Calculated properties

We ran strained cells' levels (r2SCAN, without spin-orbit coupling) on CsLaZnTe3 (Cmcm) and found that its deformation potential constant for holes is 1.8 eV. When HfBr2 (R3m) is calculated with HSE06+D3, the theoretical band gap Eg is 1.11 eV. When GeAs2S6 (R3) is calculated with HSE06, the hole Fermi surface complexity factor (HSE06) is 6.0, the hole mass mh along the lowest-mass direction with the HSE06 hybrid functional is 1.47 m0, the mh* in the heaviest direction (HSE06) is 2.07 m0, the smallest HSE06-calculated vertical energy distance from the hole band to the next band near the VB edge is 0.35 eV, the assured p-type complexity factor at the HSE06 level is 5.7 and the assured hole DOS mass mdh calculated with the HSE06 hybrid functional is 4.60 m0. When BaV₃O₈ (P2₁/m) is calculated with r2SCAN, the density ρ is 4.30 g/cm³, the energy above the convex hull of competing phases is -14 meV per atom and the cohesive energy is 6.04 eV atom⁻¹. When TaNbCu₂Al₂ (Amm2) (spin-orbit: if heavy) is calculated with Eliashberg theory (on r2SCAN's linear response, with PBEsol's spin-orbit correction), the r2SCAN-based isotropic Migdal–Eliashberg critical temperature corrected for spin-orbit interaction where applicable is 0.0 K, the r2SCAN superconducting critical temperature from the anisotropic Eliashberg equations with any spin–orbit coupling (SOC) correction applied is 0.0 K, the r2SCAN electron-phonon coupling constant λ including any spin-orbit correction is 0.17, the ω_log (r2SCAN, with any SOC correction) is 19.5 meV, the Sommerfeld constant from r2SCAN with any spin-orbit coupling correction included is 5.37 mJ/(mol K²) and the electron–phonon coupling constant times mean square phonon energy is 87.7 meV². When Y₄SnN₃ (P6₃/mmc) is calculated with r2SCAN, the volume is 17.6 Å³ per atom. We ran Boltzmann equation in r2SCAN on CaZrGeO₅ (P-1) and found that its relative coherence contribution to the lattice thermal conductivity at 300 K (BTE, r2SCAN) is 20.48 %, its lattice thermal conductivity anisotropy ratio κ_max/κ_min at 300 K (BTE, r2SCAN) is 1.35, its lattice contribution to the thermal conductivity along the least conducting axis at 300 K, calculated by solving the BTE with the r²SCAN functional is 2.32 W/(m·K), its mean ratio of phonon line width to phonon frequency at 300 K (DFT-BTE, r2SCAN) is 3.52 % and its isotropic average of the lattice thermal conductivity at 300 K at the r2SCAN level is 2.78 W/(m·K). We ran r2SCAN on Ba₇As₃ (P6₃mc) and found that its volume is 43.5 Å³ per atom. We ran r2SCAN on Sc₈N₅ (R-3m) and found that its volume is 14.6 Å³ per atom. We ran r2SCAN on Pr₂Cu₅Al₅ (Pmmm) (remark: 4f levels left out) and found that its theoretical band gap Eg is 0.00 eV. When Fe9Ti7O24 (P1) is calculated with r2SCAN+U+rVV10 (remark: the magnetic order is undecided), the total magnetic moment per atom is 0.70 μB per atom. When Zr₄C₃O (Cmmm) is calculated with PBEsol, the 300 K nanowire resistivity for a square cross section 8 nm on a side is 23.6 μΩ-cm. When Hf2CuGa3 (P3m1) is calculated with r2SCAN, the density ρ is 10.64 g/cm³, the energy above the convex hull of competing phases is 36 meV per atom, the cohesive energy is 4.64 eV atom⁻¹ and the density of states at the Fermi energy is 0.29 per eV per atom. When Pt3Bi2S2 (I213) is calculated with HSEsol, the volume is 21.0 Å³ per atom. In the lab, it shows a volume of 21.25 Å³/atom (diffraction). When PuRh2Si2 (I4/mmm) is calculated with r2SCAN, the total magnetic moment per atom is 0.00 μB per atom. We ran r2SCAN+U+rVV10 on VWO₅ (P4/n) and found that its volume is 12.9 Å³ per atom.